According to PET-OMat-S (machine-learned potential), orthorhombic Pt3Pd3W2 (space group #21) (remark: without LO-TO splitting) has a maximum zone-center phonon frequency (no LO-TO splitting) of 212 cm^-1.

At the LDA level, tetragonal NiW4Ta5 (space group #123) shows a DOS within ~0.2 eV of EF of 0.848 states/eV per atom.

According to r2SCAN, Al3GaO4 (space group C2) (-2% biaxial strain in the (001) plane) has a mean atomic volume of 12.3 Å^3/atom.

At the HSE06 level, double perovskite YBa2SbO6 ([110]–[001] shear strain: +6.75%) (remark: doubtful) shows a hole effective mass mh* harmonically averaged over directions of 1.453 m0.

Experiment gives unstrained TiO2 (I41/amd) a volume of 12.01 Å³/atom (diffraction). At the r2SCAN level, anatase TiO2 (space group I41/amd) (-1% biaxial strain in the (001) plane) shows a mean atomic volume of 11.4 Å^3/atom.

At the r2SCAN level, Zr3TaAu8 (space group Immm) shows a DOS within ~0.4 eV of EF of 0.431 states/eV per atom.

At the PBE+U level, tetragonal MnCaCs2F6 (space group #123) shows a mean atomic volume of 18.1 Å^3/atom.

At the WC level, Ba6ZnAu (space group I4/mmm) shows a DOS within ~0.2 eV of EF of 1.036 states/eV per atom.

At the r2SCAN level, orthorhombic La3Se2S (space group #71) shows a D_calc of 6.125 g/cm3, an average nearest-neighbour interatomic distance of 2.977 angstrom, an a-axis lattice constant of 4.258 angstrom, a cell length b of 6.034 angstrom, a lattice parameter c of 12.81 angstrom and an average La-site bond length (6 nearest neighbors) of 3.017 angstrom.

According to PET-OMat-S (machine-learned potential), YTiAu6 (space group P1) (P1 order with 50% unlike pairs) has an energy difference ΔE with respect to the Pmm2 ordered configuration of 5.512 meV per atom.

In the lab, unstrained Al2U (Fd-3m) shows a band gap of 0 eV (a metal, no gap). According to PBEsol, cubic Laves phase Al2U (+1.6% uniaxial deformation along [001]) has a computed band gap of 0.00 eV.

According to PBEsol, Gd3Si2 (space group P4/mbm) has a formation energy from the elements of -0.75 eV/atom.

At the r2SCAN level, tetragonal NiPt6Ru (space group #123) shows a K0 of 240 GPa.

According to SCAN, trigonal ordered Cs0.5K0.5Te0.5Se0.5 (space group #156) has an electron band mass of 0.37 m0.

According to r2SCAN, tetragonal PdCo2Si2 (space group #127) ((100) in-plane biaxial strain of +2.4%) has a mean atomic volume of 11.9 Å^3/atom.

At the HSE06 level, trigonal AlGa5As4Sb2 (space group #156) ((0001) in-plane biaxial strain of +1.2%) shows a computed band gap of 0.24 eV.